Simulation summary

Compound	Space group	System	experiment	Method	Remark	Result
Pr₂PdO₄	I4/mmm	-	-	DFT-PBEsol	-	theoretical electronic band gap 0.00 eV
monoclinic HfO₂	-	+0.75% isotropic strain within the (001) plane	unstrained HfO2 (P21/c): volume 11.53 Å³/atom (diffraction)	SevenNet-0 (machine-learned potential)	-	V/N 11.7 Å³/atom
FeSe	R-3m	lattice fixed to that of MnSe	-	DFT-PBEsol	-	mean nearest-neighbour (NN) spacing 2.649 Å; ⟨dNN⟩ (Fe site, 6-fold coordination) 2.649 Å
NiB	Cmcm	+1.5% uniaxial strain along [001], other dimensions held	unstrained NiB (Cmcm): band gap 0 eV (metallic, no gap)	WC	-	theoretical electronic band gap 0.00 eV
InAlN2	P3m1	-1% uniaxial strain along [0001]	-	DFT-PBE	-	V/N 13.2 Å³/atom
La₃Pb	Pm-3m	-	-	DFT-r2SCAN	-	volumetric mass density 7.908 g/cm3; mean nearest-neighbour (NN) spacing 3.591 Å; lattice parameter a 5.079 Å; ⟨dNN⟩ (Pb site, 12-fold coordination) 3.591 Å
rutile TiO₂	P4₂/mnm	-1.5% isotropic strain within the (100) plane	-	GFN1-xTB (tight binding)	-	E_strain 3.297 meV/atom; avg. in-plane stress (+ = tension) -3.775 GPa
ordered Ge₀.₇₅Si₀.₂₅	P-4m2	-	-	PET-MAD-S 1.6 (machine-learned potential)	-	minimum optical phonon frequency ω_min at the Γ point (imaginary modes negative) 93.27 cm⁻¹
CdZnSeTe	P3m1	+0.8% uniaxial strain along [11-20]	-	Stillinger-Weber (force field)	without LO-TO splitting	top zone-centre optical mode 301 cm⁻¹
α-GaPO₄	-	-	electronic permittivity 2.57 (optical), refractive index 1.603 (quartz type, at 589 nm)	DFT-PBE	-	minimum optical phonon frequency ω_min at the Γ point (imaginary modes negative) 52.80 cm⁻¹; average electronic part of the relative permittivity 2.677; n_avg (long-wavelength limit, mean over directions) 1.636; birefringence (ne − no) 0.019
TaSi3C4	P3m1	-	-	r2SCAN+rVV10	doubtful: it includes the strain energy of another functional's geometry	ΔHf -0.15 eV/atom
B2 TaRu	Pm-3m	-	-	WC	-	D(E) averaged from about 0.2 eV below to about 0.2 eV above EF 1.498 states/eV per atom; Fermi velocity averaged over the Fermi surface 3.131 10⁵ m/s